Compound	Space group	System	Functional	Remark	Result	expt.
LiNbO3-type magnesium metatitanate	-	point defect Na<sub>Mg</sub>, site fraction 1/8	r2SCAN	-	calculated largest spacing between adjacent energy levels near the Fermi level 3.728 eV; calculated ε(lowest unoccupied) − ε(highest occupied) 0.000 eV	undoped MgTiO3 (R-3): band gap 3.7 eV (298 K)
wurtzite zinc telluride	P6<sub>3</sub>mc	point defect Cr<sub>Zn</sub>, site fraction 1/18	HSE06	-	calculated largest spacing between adjacent energy levels near the Fermi level 1.477 eV; calculated ε(lowest unoccupied) − ε(highest occupied) 0.000 eV; net μ<sub>spin</sub> per cell 4 Bohr magnetons; maximum local spin moment 3.873 Bohr magnetons	ZnTe (P63mc): band gap 2.3 eV (nanostructure, micro-photoluminescence of single nanowires at room temperature)
Rb<sub>2</sub>PoBr<sub>6</sub>	I4/m	-	HSE06	-	calculated largest spacing between adjacent energy levels near the Fermi level 3.557 eV; calculated ε(lowest unoccupied) − ε(highest occupied) 3.557 eV	-
GeBi<sub>2</sub>Te<sub>4</sub>	R-3m	-	DD-RSH-CAM	-	calculated largest spacing between adjacent energy levels near the Fermi level 0.856 eV; calculated ε(lowest unoccupied) − ε(highest occupied) 0.856 eV	band gap 0.2 eV
A-type yttrium(III) oxide	-	point defect As<sub>O</sub> (4-fold site), 5.56% As substitution	HSE06	-	calculated largest spacing between adjacent energy levels near the Fermi level 2.375 eV; calculated ε(lowest unoccupied) − ε(highest occupied) 1.262 eV; net μ<sub>spin</sub> per cell 1 Bohr magnetons; maximum local spin moment 0.445 Bohr magnetons	undoped Y2O3 (Ia-3): band gap 5.8 eV
GaInLi<sub>2</sub>S<sub>4</sub>	I-4	point defect Sn<sub>In</sub>, site fraction 1/4	M06-2X	doubtful: the run may have ended in a false, metastable or unconverged electronic or spin state	calculated largest spacing between adjacent energy levels near the Fermi level 2.447 eV; calculated ε(lowest unoccupied) − ε(highest occupied) 0.000 eV; net μ<sub>spin</sub> per cell 0.500 Bohr magnetons; maximum local spin moment 0.107 Bohr magnetons	-
K2TeBr4I2	I4/m	Se substituting for Te, 1 in 4	PBEsol	-	calculated largest spacing between adjacent energy levels near the Fermi level 1.610 eV; calculated ε(lowest unoccupied) − ε(highest occupied) 1.610 eV	-
monoclinic indium orthovanadate	C2/m	point defect Ge<sub>V</sub> (site 1 of 2), site fraction 1/4	LDA	-	calculated largest spacing between adjacent energy levels near the Fermi level 2.873 eV; calculated ε(lowest unoccupied) − ε(highest occupied) 0.000 eV	-
ScMoO4F	C2/m	neutral Sc vacancy, 28-atom cell	HSE06	-	calculated largest spacing between adjacent energy levels near the Fermi level 2.406 eV; calculated ε(lowest unoccupied) − ε(highest occupied) 1.957 eV; net μ<sub>spin</sub> per cell 3 Bohr magnetons; maximum local spin moment 0.811 Bohr magnetons	-
BaP<sub>2</sub>O<sub>4</sub>H<sub>4</sub>	Ccce	point defect Cl<sub>O</sub>, site fraction 1/16	rVV10	-	calculated largest spacing between adjacent energy levels near the Fermi level 2.098 eV; calculated ε(lowest unoccupied) − ε(highest occupied) 1.002 eV	-
VOF2	P21/c	Cl substituting for O, 1 in 8	r²SCAN0	doubtful	calculated largest spacing between adjacent energy levels near the Fermi level 4.608 eV	-
ZnMg<sub>2</sub>N<sub>2</sub>	C2/m	neutral point defect Mg<sub>Zn</sub>, 40-atom supercell	HSE06	-	calculated largest spacing between adjacent energy levels near the Fermi level 1.667 eV; calculated ε(lowest unoccupied) − ε(highest occupied) 1.667 eV	-